With TPSS, we obtain for Ga2Al2NP3 (Cm) (-1% biaxial strain in the (100) plane) (remark: doubtful: the gap is so narrow that the bands may be inverted) an electron effective mass of 0.34 m_0.
With MACE-MPA-0 (machine-learned potential), we obtain for AuPbBi (F-43m) an E_form of -0.1 eV/atom.
Calculations on Zn2Ga2N2SO (Pm) with PBEsol yield a compression modulus of 133 GPa.
Calculations on C5H11NO5 (Cc) (at 4 GPa) with r²SCAN+D3(BJ) yield a V/N of 7 A^3/atom. Experiment gives C5H11NO5 (Cc) at ambient pressure a volume of 8.36 Å³/atom (122 K, diffraction).
Calculations on Ba4Ca2SnGeTe8 (C2/m) (+1.5% shear strain between [001] and [010]) with r2SCAN yield a calculated lowest direct bandgap of 1.882 eV.
Calculations on Mo2Al3 (I4/mmm) (at 4.5 GPa) with r2SCAN yield a unit-cell parameter a of 3.291 Å, a cell parameter along the c axis of 13.70 Å, a crystal density of 6.107 g/cm³, an average nearest-neighbour interatomic distance of 2.628 Å, a minimum distance from Mo to its nearest neighbors of 2.549 Å and a maximum distance from Mo to its first-shell neighbors of 2.883 Å.
Calculations on NbCu2Co (P4/mmm) with optB86b-vdW+SOC yield a density of states within about 0.2 eV of the Fermi energy of 1.092 states/eV per atom.
Calculations on RuCoSi4 (R-3m) (at 15 GPa) with PBEsol yield a density of states within about 0.4 eV of the Fermi energy of 0.361 states/eV per atom.
Calculations on Al4InGaN2 (P-6m2) with MS0 yield a V/N of 13 A^3/atom.
Calculations on Ti3NbSi2 (Cmcm) with r2SCAN yield a crystal density of 5.184 g/cm³, an average nearest-neighbour interatomic distance of 2.576 Å, a unit-cell parameter a of 4.979 Å, a lattice parameter b of 8.689 Å and a cell parameter along the c axis of 8.668 Å.
Calculations on CuAuSn6 (R-3) with HSE06 yield an E_form of 0.1 eV/atom.
With HSE06, we obtain for copper germanium telluride (Imm2) (+1% uniaxial strain along [001]) a calculated band-gap energy of 0.0 eV.
Calculations on RbCuSe (P63/mmc) with PET-MAD-S 1.6 (machine-learned potential) yield a lowest ω_opt(Γ) (< 0 if imaginary) of 49.37 1/cm.
With rVV10, we obtain for C4H10N2O2 (Pnma) (+1.6% biaxial strain in the (100) plane) a hole effective mass mh* harmonically averaged over directions of 3.248 m_0, a total energy per atom referenced to zero strain of 0.743 meV per atom and an avg. in-plane stress (+ = tension) of 0.792 GPa.
Calculations on KNaBeGeCl6 (R3) (-1% biaxial strain in the (0001) plane) with r²SCAN+D3(BJ) yield a calculated lowest direct bandgap of 4.781 eV.
Calculations on Zn2MoO4 (C2/c) with r2SCAN yield an E_form of -1.7 eV/atom.
With HSE06+D3, we obtain for C4H10Se (P1) (+1.5% biaxial strain in the (010) plane, other dimensions held) a calculated lowest direct bandgap of 4.867 eV, a hole effective mass mh* harmonically averaged over directions of 4.227 m_0, a total energy per atom referenced to zero strain of -0.032 meV per atom and an avg. in-plane stress (+ = tension) of 0.310 GPa.
With PET-MAD-S 1.6 (machine-learned potential), we obtain for Mg2CdZn2Te5 (I-4m2) a stiffness matrix element C44 of 22.50 GPa, a ν_VRH of 0.314, a polycrystalline longitudinal sound velocity of 3.592 km s⁻¹, a transverse acoustic velocity vT in polycrystalline form of 1.871 km s⁻¹ and a ΘD (elastic) of 196.7 K.
With MS2, we obtain for ZrS5 (Cmcm) (remark: doubtful: it includes the strain energy of another functional's geometry) an E_form of -0.7 eV/atom.
Calculations on Ga4AlAs3Sb2 (Imm2) (at 0.5 GPa) with LAK yield an electron effective mass of 0.08 m_0.
Calculations on BeZn2Te3 (Cmc21) with PBEsol yield a 50th-percentile optical transition energy of 4.506 eV.
Calculations on NbWMo (C2/m) with r2SCAN yield a V/N of 16 A^3/atom.
With GFN1-xTB (tight binding), we obtain for Pb3SnTe4 (C2/m) a V/N of 29 A^3/atom.
With r2SCAN, we obtain for MgGaSbS (R3m) a calculated lowest direct bandgap of 1.430 eV.